RuCoNiAl3 in P-3m1, P-3m1 order with 100% unlike pairs by SevenNet-l3i5 (machine-learned potential) → volume 12.4 Å³/atom
Mn3Ag4In in I4/mmm by MACE-MPA-0 (machine-learned potential) (remark: not the ground state) → volume 17.5 Å³/atom
trigonal AlBiInP in P3m1 by WC → volume 28.4 Å³/atom
Hf8NiPd in P4/mmm, +2% uniaxial strain along [110] by DFT-PBEsol → volume 19.6 Å³/atom
η′-Cu₆Sn₅ by DFT-PBEsol → volume 17.4 Å³/atom [lab value: volume = 17.78 Å³/atom (diffraction)]
rhombohedral AgCaClTe in R-3m by PET-MAD-S 1.6+D3(BJ) (machine-learned potential) → volume 26.1 Å³/atom
monoclinic Cl₆MgZn₂ in C2/m, -0.75% isotropic strain within the (001) plane by r²SCAN+rVV10 → volume 21.2 Å³/atom
rhombohedral AlB₂O₆Sr in R-3, at a pressure of 8 GPa by DFT (r2SCAN) → volume 10.1 Å³/atom
ZnS in P3m1 by PET-OMAD-S (machine-learned potential) → volume 19.2 Å³/atom [lab value: ZnS (P63mc): volume = 19.81 Å³/atom (diffraction)]
trigonal Cd₂Hg₄S₅Se in P3m1 by DFT-PBEsol → volume 25.9 Å³/atom
hexagonal antimony pentachloride in P6₃/mmc, at a pressure of 1.5 GPa by r²SCAN+D4 → volume 28.2 Å³/atom [lab value: SbCl5 (P63/mmc) at ambient pressure: volume = 32.43 Å³/atom (diffraction)]
Nb4W3Mo2 in P-3m1 by hybrid DFT (HSE06) → volume 16.5 Å³/atom